Calculated properties

DFT (PBEsol) predicts that WNi3 [No. 123] has a calculated density of 12.75 g/cm³, an average nearest-neighbor distance of 2.486 Å, a unit-cell parameter a of 2.616 Å, a c-axis length of 6.852 Å and a mean interatomic distance between tungsten and its 12 nearest neighbouring atoms of 2.601 Å.

DFT (r2SCAN) predicts that La2AuZnSiGe [No. 156] (2:2 superlattice) has a calculated density of 7.558 g/cm³, an average nearest-neighbor distance of 2.744 Å, a unit-cell parameter a of 4.315 Å, a c-axis length of 17.47 Å, a mean interatomic distance between silicon and its 3 nearest neighbouring atoms of 2.491 Å and a mean interatomic distance between germanium and its 3 nearest neighbouring atoms of 2.497 Å.

DFT (r2SCAN) gives Ta2Si3 [No. 12] a calculated density of 9.899 g/cm³, an average nearest-neighbor distance of 2.578 Å, a unit-cell parameter a of 8.952 Å, a lattice parameter b of 3.540 Å, a c-axis length of 6.310 Å and an angle between the a and c axes of the conventional cell of 131.5 °.

DFT (r2SCAN) predicts that TaWRh4Ni2 [No. 8] (2:2 superlattice) has a calculated density of 13.73 g/cm³, an average nearest-neighbor distance of 2.613 Å, a unit-cell parameter a of 9.317 Å, a lattice parameter b of 5.414 Å, a c-axis length of 8.574 Å and an angle between the a and c axes of the conventional cell of 90.00 °.

DFT (r2SCAN) predicts that Cu3In [No. 59] has a calculated density of 9.181 g/cm³, an average nearest-neighbor distance of 2.585 Å, a unit-cell parameter a of 4.320 Å, a lattice parameter b of 5.404 Å, a c-axis length of 4.733 Å and a mean interatomic distance between indium and its 12 nearest neighbouring atoms of 2.718 Å.

DFT (r2SCAN) gives PdAuIn3 [No. 10] (1:1 superlattice) a calculated density of 10.15 g/cm³, an average nearest-neighbor distance of 2.761 Å, a unit-cell parameter a of 5.635 Å, a lattice parameter b of 4.619 Å, a c-axis length of 8.143 Å and an angle between the a and c axes of the conventional cell of 90.99 °.

DFT (r2SCAN) predicts that Nb2NiRu [No. 123] (1:1 superlattice) has a calculated density of 9.641 g/cm³, an average nearest-neighbor distance of 2.729 Å, a unit-cell parameter a of 4.009 Å, a c-axis length of 3.704 Å, a mean interatomic distance between ruthenium and its 14 nearest neighbouring atoms of 2.898 Å and a mean interatomic distance between nickel and its 14 nearest neighbouring atoms of 2.898 Å.

r2SCAN+rVV10 predicts that zirconium diselenide [No. 166] has a calculated density of 5.295 g/cm³, an average nearest-neighbor distance of 2.694 Å, a unit-cell parameter a of 3.793 Å, a c-axis length of 37.63 Å and a mean interatomic distance between selenium and its 3 nearest neighbouring atoms of 2.694 Å. In experiments on ZrSe2 (hexagonal, P-3m1), the density is 5.48 g/cm³.

DFT (PBEsol) gives Mn2Co2Pt2AlGa [No. 31] (2:2 superlattice) a calculated density of 11.46 g/cm³, an average nearest-neighbor distance of 2.552 Å, a unit-cell parameter a of 4.181 Å, a lattice parameter b of 8.369 Å, a c-axis length of 5.921 Å and a mean interatomic distance between aluminum and its 8 nearest neighbouring atoms of 2.558 Å.

DFT (PBEsol) gives PrCuO3 [R-3c] a calculated density of 7.585 g/cm³, an average nearest-neighbor distance of 2.025 Å, a unit-cell parameter a of 5.486 Å, a c-axis length of 12.72 Å and a mean interatomic distance between praseodymium and its 9 nearest neighbouring atoms of 2.540 Å.

hybrid DFT (HSE06) gives Sn2Ge2SeSTe2 [Pc] (2 + 2 superlattice) a calculated density of 5.707 g/cm³, an average nearest-neighbor distance of 2.768 Å, a unit-cell parameter a of 7.647 Å, a lattice parameter b of 8.332 Å, a c-axis length of 7.207 Å and an angle between the a and c axes of the conventional cell of 108.3 °.

DFT (r2SCAN) predicts that MoAl5 [P6322] has a calculated density of 4.222 g/cm³, an average nearest-neighbor distance of 2.738 Å, a unit-cell parameter a of 4.873 Å, a c-axis length of 8.831 Å and a mean interatomic distance between molybdenum and its 12 nearest neighbouring atoms of 2.774 Å. When MoAl5 (P6322) is measured, a = 4.912, c = 8.86 Å (diffraction). When MoAl5 (phase not stated) is measured, the density is 3.981 g/cm³ (X-ray).

rev-vdW-DF2 predicts that tin ditelluride [No. 164] has a calculated density of 6.609 g/cm³, an average nearest-neighbor distance of 3.070 Å, a unit-cell parameter a of 4.360 Å, a c-axis length of 5.705 Å and a mean interatomic distance between tellurium and its 3 nearest neighbouring atoms of 3.070 Å.

hybrid DFT (HSE06) predicts that Ga2AlInPAs3 [No. 25] (2:2 superlattice) has a calculated density of 4.753 g/cm³, an average nearest-neighbor distance of 2.440 Å, a unit-cell parameter a of 4.039 Å, a lattice parameter b of 16.20 Å, a c-axis length of 5.733 Å and a mean interatomic distance between aluminum and its 4 nearest neighbouring atoms of 2.442 Å.

DFT (PBEsol) gives Ti2Co4CuRh [No. 123] (2:2 superlattice) a calculated density of 8.880 g/cm³, an average nearest-neighbor distance of 2.510 Å, a unit-cell parameter a of 3.640 Å, a c-axis length of 14.05 Å, a mean interatomic distance between copper and its 12 nearest neighbouring atoms of 2.520 Å and a mean interatomic distance between rhodium and its 12 nearest neighbouring atoms of 2.569 Å.

DFT (r2SCAN) gives WBC [No. 10] (1:1 superlattice) a calculated density of 12.77 g/cm³, an average nearest-neighbor distance of 1.842 Å, a unit-cell parameter a of 4.253 Å, a lattice parameter b of 2.808 Å, a c-axis length of 4.869 Å and an angle between the a and c axes of the conventional cell of 112.5 °.

DFT (r2SCAN) gives TiTaCN [No. 12] a calculated density of 10.19 g/cm³, an average nearest-neighbor distance of 2.163 Å, a unit-cell parameter a of 10.19 Å, a lattice parameter b of 3.082 Å, a c-axis length of 5.369 Å and an angle between the a and c axes of the conventional cell of 100.1 °.

hybrid DFT (HSE06) gives MgP2 [I4122] a calculated density of 2.232 g/cm³, an average nearest-neighbor distance of 2.331 Å, a unit-cell parameter a of 7.666 Å, a c-axis length of 4.368 Å and a mean interatomic distance between phosphorus and its 4 nearest neighbouring atoms of 2.394 Å.

DFT (r2SCAN) predicts that SrAuPb2 [No. 63] has a calculated density of 9.467 g/cm³, an average nearest-neighbor distance of 3.017 Å, a unit-cell parameter a of 4.832 Å, a lattice parameter b of 20.86 Å, a c-axis length of 4.867 Å and a mean interatomic distance between lead and its 3 nearest neighbouring atoms of 2.903 Å.

DFT (r2SCAN) predicts that Hf2ZrScNb4 [No. 35] (1:1 superlattice) has a calculated density of 8.806 g/cm³, an average nearest-neighbor distance of 2.800 Å, a unit-cell parameter a of 3.378 Å, a lattice parameter b of 5.032 Å, a c-axis length of 19.18 Å and a mean interatomic distance between zirconium and its 14 nearest neighbouring atoms of 3.250 Å.

DFT (r2SCAN) predicts that TaNbWAl [No. 99] (3:3 superlattice) has a calculated density of 11.94 g/cm³, an average nearest-neighbor distance of 2.796 Å, a unit-cell parameter a of 3.335 Å, a c-axis length of 18.18 Å, a mean interatomic distance between tantalum and its 14 nearest neighbouring atoms of 2.985 Å and a mean interatomic distance between niobium and its 14 nearest neighbouring atoms of 2.989 Å.

DFT (PBEsol) predicts that MnFeNi4GaSi [No. 123] (1:1 superlattice) has a calculated density of 8.246 g/cm³, an average nearest-neighbor distance of 2.461 Å, a unit-cell parameter a of 3.644 Å, a c-axis length of 6.724 Å, a mean interatomic distance between gallium and its 12 nearest neighbouring atoms of 2.536 Å and a mean interatomic distance between silicon and its 12 nearest neighbouring atoms of 2.487 Å.

r2SCAN+D3(BJ) gives TaNbS [No. 99] (1:1 superlattice) a calculated density of 10.06 g/cm³, an average nearest-neighbor distance of 2.571 Å, a unit-cell parameter a of 3.316 Å, a c-axis length of 9.179 Å, a mean interatomic distance between tantalum and its 4 nearest neighbouring atoms of 2.654 Å and a mean interatomic distance between niobium and its 4 nearest neighbouring atoms of 2.644 Å.

DFT (r2SCAN) predicts that Lu2NiIrAl4 [No. 38] (1:1 superlattice) has a calculated density of 8.401 g/cm³, an average nearest-neighbor distance of 2.551 Å, a unit-cell parameter a of 6.938 Å, a lattice parameter b of 4.070 Å, a c-axis length of 9.923 Å and a mean interatomic distance between nickel and its 9 nearest neighbouring atoms of 2.627 Å.

DFT (r2SCAN) predicts that LaAuO2 [No. 194] has a calculated density of 7.889 g/cm³, an average nearest-neighbor distance of 2.114 Å, a unit-cell parameter a of 3.875 Å, a c-axis length of 11.91 Å and a mean interatomic distance between lanthanum and its 6 nearest neighbouring atoms of 2.439 Å.

DFT (r2SCAN) gives Hf3Zr3Ge2N [P-31m] (2 + 2 superlattice) a calculated density of 8.908 g/cm³, an average nearest-neighbor distance of 2.399 Å, a unit-cell parameter a of 6.204 Å, a c-axis length of 10.83 Å, a mean interatomic distance between zirconium and its 3 nearest neighbouring atoms of 2.555 Å and a mean interatomic distance between hafnium and its 3 nearest neighbouring atoms of 2.506 Å.

DFT (r2SCAN) predicts that NiPtGe4 [No. 10] (1:1 superlattice) has a calculated density of 9.132 g/cm³, an average nearest-neighbor distance of 2.412 Å, a unit-cell parameter a of 5.708 Å, a lattice parameter b of 2.871 Å, a c-axis length of 6.039 Å and an angle between the a and c axes of the conventional cell of 90.23 °.

hybrid DFT (HSE06) gives KTiO3 [No. 12] a calculated density of 3.643 g/cm³, an average nearest-neighbor distance of 1.907 Å, a unit-cell parameter a of 10.13 Å, a lattice parameter b of 4.052 Å, a c-axis length of 6.796 Å and an angle between the a and c axes of the conventional cell of 118.1 °.

DFT (r2SCAN) predicts that SrPtSi2Ge [No. 107] has a calculated density of 7.104 g/cm³, an average nearest-neighbor distance of 2.611 Å, a unit-cell parameter a of 4.368 Å, a c-axis length of 10.08 Å and a mean interatomic distance between silicon and its 4 nearest neighbouring atoms of 2.521 Å.

DFT (r2SCAN) gives HfZrIr3Ni3 [Pmmm] (2 + 2 superlattice) a calculated density of 14.93 g/cm³, an average nearest-neighbor distance of 2.693 Å, a unit-cell parameter a of 3.862 Å, a lattice parameter b of 3.888 Å, a c-axis length of 15.14 Å and a mean interatomic distance between hafnium and its 12 nearest neighbouring atoms of 2.712 Å.

DFT (r2SCAN) predicts that AuAlZn [No. 129] (3:3 superlattice) has a calculated density of 8.834 g/cm³, an average nearest-neighbor distance of 2.597 Å, a unit-cell parameter a of 4.187 Å, a c-axis length of 18.61 Å, a mean interatomic distance between aluminum and its 4 nearest neighbouring atoms of 2.584 Å and a mean interatomic distance between zinc and its 4 nearest neighbouring atoms of 2.627 Å.

DFT (r2SCAN) predicts that Ag3Al [No. 59] has a calculated density of 8.750 g/cm³, an average nearest-neighbor distance of 2.829 Å, a unit-cell parameter a of 4.624 Å, a lattice parameter b of 5.737 Å, a c-axis length of 5.016 Å and a mean interatomic distance between silver and its 12 nearest neighbouring atoms of 2.868 Å. In the lab, Ag3Al (Mn type (cP20), P4332) shows a density of 8.7 g/cm³.